Calculated properties

Sn₄Pt₃ (space group C2/m)
functional: r2SCAN meta-GGA
ΔEf: -0.47 eV per atom

AlZn₂Ag (space group Pmmn)
functional: r²SCAN+rVV10
cell volume per atom: 15.2 Å3/atom

PtCd2 (space group Cmcm)
functional: r2SCAN meta-GGA
ρ_calc: 12.87 g cm⁻³
mean distance to the closest neighbouring atom: 2.847 Å
a-axis lattice constant: 8.789 Å
unit-cell edge length b: 5.089 Å
lattice parameter c: 4.845 Å
mean distance between the cadmium site and the 12 closest atoms: 2.953 Å

In₂WTi₃ (space group P4/mmm)
functional: DFT-LDA
remark: doubtful: it includes the strain energy of another functional's geometry
ΔEf: -0.21 eV per atom

Mg₄CsAs₃ (space group P4/mmm)
functional: r2SCAN meta-GGA
θD from the mean sound velocity: 264.6 K

Rh3Sn (space group Pm-3m)
functional: rSCAN
electronic DOS in a window of about ±0.2 eV centered on the Fermi energy: 0.936 states/eV per atom
⟨vF⟩: 3.520 10⁵ m/s
ΔE relative to P63/mmc: 21.16 meV atom⁻¹

ScBa₂AsO₆ (space group Fm3̄m)
functional: r2SCAN meta-GGA
cell volume per atom: 12.8 Å3/atom

Co4Al4SiGe (space group C2/m)
functional: PET-OMat-S (machine-learned potential)
transverse acoustic velocity vT in polycrystalline form: 3.912 km/s
θD from the mean sound velocity: 546.5 K

ordered BaS₀.₂Se₀.₈ (space group Immm), +0.8% [010] uniaxial strain
functional: DD-RSH-CAM
calculated electronic band gap: 3.46 eV

ilmenite-type SnCaO₃
functional: DFT-LDA
cell volume per atom: 13.1 Å3/atom
observed: volume = 13.29 Å³/atom (diffraction)

ordered Mg₀.₂₅Zn₀.₂₅Cd₀.₅Te (space group Cm), +3% isotropic strain within the (010) plane
functional: HSE06 hybrid DFT
calculated Eg (direct): 1.621 eV

ordered Hf₀.₂₅Zr₀.₅Ti₀.₂₅N (space group P6̄m2)
functional: HSEsol
electronic DOS in a window of about ±0.2 eV centered on the Fermi energy: 0.245 states/eV per atom

Zn₄Mg₂Se₄STe (space group P1)
functional: r2SCAN meta-GGA
hole conductivity effective mass (directional harmonic mean): 0.379 m_0
frequency of the highest optical mode at Γ in the computed cell: 336.5 cm⁻¹
Mg₂Zn₄S₅Te–Mg₂Zn₄Se₅Te mixing energy (P3 endmembers as reference): -1.852 meV atom⁻¹

InGa5Sb6 (space group Pmm2)
functional: r2SCAN meta-GGA
remark: without LO-TO splitting
highest-frequency Γ mode without LO–TO splitting: 220 cm⁻¹

Al₄ScLuS₈ (space group C2/m), constrained to the LuScIn₄S₈ lattice
functional: HISS
calculated electronic band gap: 0.00 eV

Hg₄CdMg₂S₇ (space group R3m), +1.5% isotropic strain within the (0001) plane
functional: r²SCAN-L
cell volume per atom: 25.6 Å3/atom

Rh₃K₃TeSe₅ (space group Cm)
functional: HSE06 hybrid DFT
ρ_calc: 5.559 g cm⁻³
mean distance to the closest neighbouring atom: 2.695 Å
a-axis lattice constant: 6.711 Å
unit-cell edge length b: 11.63 Å
lattice parameter c: 7.603 Å
conventional unit cell angle β: 107.2 °

CdSrO₂ (space group P3₁21)
functional: DFT (PBEsol)
remark: doubtful
hole conductivity effective mass (directional harmonic mean): 3.555 m_0

GeSi3 (space group Cc), -1.5% uniaxial strain along [100]
functional: Tersoff (force field)
energy difference ΔE with respect to the unstrained lattice: 1.409 meV atom⁻¹
applied uniaxial stress (σ > 0 for tension): -1.591 GPa

Mg3Rh3In (space group R-3m)
functional: WC
electronic DOS in a window of about ±0.2 eV centered on the Fermi energy: 0.284 states/eV per atom

Ta₂HfCN₂ (space group Immm)
functional: HSE06 hybrid DFT
remark: doubtful: it includes the strain energy of another functional's geometry
ΔEf: -1.14 eV per atom

MnHgSe₂ (space group R3m)
functional: PET-OMat-S (machine-learned potential)
remark: not the ground state
cell volume per atom: 28.3 Å3/atom

Au₃Sr₂Ge (space group R3̄m)
functional: r²SCAN-L
cell volume per atom: 23.2 Å3/atom

rutile SnO₂, -1.2% [100] uniaxial strain
functional: optB88-vdW
cell volume per atom: 12.7 Å3/atom
observed: unstrained SnO2 (P42/mnm): volume = 11.92 Å³/atom (diffraction)